Simulation summary

- Ba2CoAuN2 in Pmmm: MACE-MPA-0 (machine-learned potential) bulk modulus 58 GPa
- IrNiGe2Si2 in No. 166: MACE-MPA-0 (machine-learned potential) lowest optical phonon at the zone centre (negative if imaginary) 67.83 cm⁻¹
- Ti3CrN4 in No. 166: HSE06 magnetic moment 0.2 μB per atom
- ZnY2Pd3 in No. 123, at the lattice parameters of MgY2Pd3: HSE06 computed band gap 0.0 eV
- Ba2MnTeO6 in No. 225: r2SCAN volume 14 Å³ per atom; vs observed: volume = 13.82 Å³/atom (2 K, diffraction)
- CO2 in No. 60, 1.5 GPa: rev-vdW-DF2 electron effective mass 0.75 electron masses
- FeRh2Al in No. 123: PBEsol+DMFT largest lasting moment of a d shell in the paramagnet 2.965 μB, largest instantaneous moment of a d shell 3.096 μB
- Mn4Pt2CuAg in C222, +2% biaxial strain in the (001) plane: HISS density of states within about 0.2 eV of the Fermi level 0.278 states/eV per atom, spin polarisation near the Fermi level -2.27 %, largest spin moment on one atom 4.443 μB
- Sc2Se2Te in Immm: PBEsol (remark: doubtful) static dielectric constant 24
- MoNi3 in No. 59: LDA (remark: doubtful: it includes the strain energy of another functional's geometry) formation energy -0.1 eV per atom
- Au4AgSb in No. 65: PET-MAD-S 1.6 (machine-learned potential) volume 19 Å³ per atom
- ordered LuTe0.5S0.5 in No. 160: HSE06 computed band gap 0.0 eV
- Zn6TeS5 in No. 157: PBEsol hole mass (harmonic mean over directions) 0.387 m_e, shear modulus (Hill average) 31.36 GPa, Young's modulus (Hill average) 82.16 GPa, elastic constant C11 115.7 GPa, elastic constant C12 53.93 GPa
- Cu2ZnSnSSe3 in No. 1, uniaxial strain ε = -1.5% along [001]: PBEsol energy relative to the unstrained cell 1.137 meV/atom, uniaxial stress, positive in tension -1.078 GPa
- Sc3CoGa3Ge2 in No. 189: MACE-MPA-0 (machine-learned potential) elastic constant C44 75.62 GPa, Poisson's ratio (Hill average) 0.272, longitudinal speed of sound in a polycrystal 5.344 km/s, transverse speed of sound in a polycrystal 2.990 km/s, elastic Debye temperature 385.7 K
- SrAsF in No. 63: vdW-DF3-opt2 volume 21 Å³ per atom
- Mo4Mn5CrFe2 in No. 12: PBEsol formation energy -0.1 eV per atom
- SrPdAl3 in No. 107: OFR2 volume 21 Å³ per atom
- ScTiP2 in P4/mmm: PBEsol computed band gap 0.0 eV
- Mg2CoCu3O6 in No. 6, magnetic configuration: parallel: r2SCAN density of states within about 0.4 eV of the Fermi level 0.345 states/eV per atom, spin polarisation near the Fermi level 4.81 %, largest spin moment on one atom 2.397 μB
- GeTiO3 in No. 221: RPA@r²SCAN formation energy -2.0 eV per atom
- Ti2Cu3 in I4/mmm, +1% biaxial strain in the (001) plane: vdW-DF-cx (remark: doubtful: the smearing may have much effect on the result) density of states within about 0.2 eV of the Fermi level 1.053 states/eV per atom, largest spin moment on one atom 0.000 μB
- VFe5Al4 in No. 123: r2SCAN magnetic moment 0.2 μB per atom
- PtCu3 in No. 25: HSE06 (remark: doubtful) mean Fermi velocity 10.15 10⁵ m/s
- PdO2F2 in No. 2, +0.8% isotropic strain within the (100) plane: r²SCAN+D3(BJ) lattice constant a 4.650 Å, lattice constant b 5.445 Å, lattice constant c 5.696 Å, density 4.703 g/cm³, mean distance to the nearest neighbour 1.713 Å, shortest distance from O to its first shell of neighbours 1.292 Å
- PdSnBi in No. 166: r²SCAN+D3(BJ) computed band gap 0.0 eV
- MgBeMn4Se6 in No. 156: PBEsol formation energy -0.4 eV per atom
- Y2Ni4AlSi3 in No. 115, (001) in-plane biaxial strain of +1.6%, no out-of-plane cell relaxation: r2SCAN mean distance to the nearest neighbour 2.479 Å, shortest distance from Ni to its first shell of neighbours 2.305 Å, longest distance from Ni to its first shell of neighbours 2.385 Å
- Cd2HgS2Te in No. 8: r2SCAN formation energy -0.5 eV per atom
- CdHg2S2Se in Cmc21: HSE06 longest distance from Se to its first shell of neighbours 2.671 Å
- In4Al2P3As3 in P3m1: PBEsol+D3(BJ) electron effective mass 0.05 electron masses
- Cr2Cu2SbS6 in No. 12, moments aligned ↑↑↓: HSEsol largest spin moment on one atom 2.716 μB